Calculated properties

B₃Ca₄LaO₁₀ (Cm), at 10 GPa / r²SCAN / cell volume per atom: 12 Å³/atom; vs measured: B3Ca4LaO10 (Cm) at ambient pressure: volume = 13.01 Å³/atom (diffraction)
I₄InNaRb₂ (P2/m), +1.5% biaxial strain in the (100) plane, other dimensions held / GGA-PBEsol / calculated band gap Eg: 2.6 eV
cadmium germanium nitride (R-3m) / r²SCAN / volumetric mass density: 5.431 g/cm^3 / mean NN distance: 1.866 Å / cell length a: 3.649 Å / cell parameter along the c axis: 16.95 Å / average distance from the Ge site to its 2 nearest neighbors: 1.690 Å
AlB2-type hafnium diboride (P6/mmm) / r²SCAN / cell volume per atom: 10 Å³/atom; vs measured: volume = 9.90 Å³/atom (diffraction)
PtSi₂ (Pnnm) / r²SCAN+D3(BJ)+SOC / electronic DOS in a window of about ±0.2 eV centered on the Fermi energy: 0.299 states/eV per atom
titanium orthosilicate (I-4) / SevenNet-l3i5 (machine-learned potential) (remark: without LO-TO splitting) / ω_max(Γ): 1032 cm-1
cubic lanthanum ferrite (Pm-3m) / MS-PBEl / calculated band gap Eg: 0.0 eV
Ir₂MnSc₂Sn (P-3m1) / PBEsol+SOC / net magnetization: 0.6 Bohr magnetons per atom
BaHfO₈Sb₂ (P-3m1) / WC / CBM effective mass: 0.51 m₀
Au₃Hf₂Pd (P4mm) / r²SCAN / intrinsic resistivity at 300 K: 20 μΩ-cm
PS (C2/c), at 1 GPa / rVV10 / calculated smallest direct gap: 1.731 eV
CN₂Ta₂Zr (Pm) / HSE06 / cell volume per atom: 12 Å³/atom
AgBaPd₂Sr (C2) / AM05 / electronic DOS in a window of about ±0.4 eV centered on the Fermi energy: 0.398 states/eV per atom / mixing energy relative to Sr₂Pd₂Ag and Ba₂Pd₂Ag in the Immm structure: 5.351 meV per atom
BCuPt₂ (P-3m1) / r²SCAN (remark: without LO-TO splitting) / ω_max(Γ): 487 cm-1
GaO₃Si (P-31m) / MS2 (remark: doubtful: it includes the strain energy of another functional's geometry) / E_f: -2.2 eV/atom
Gd₃SSc (Pm-3m) / r²SCAN / elastic stiffness constant C44: 25.22 GPa / maximum atom-resolved spin moment: 7.302 μ_B / ν (Hill average): 0.246 / polycrystalline longitudinal sound velocity: 4.099 km/s / aggregate shear-wave velocity VS: 2.378 km/s / elastic-constant Debye temperature TD: 251.4 K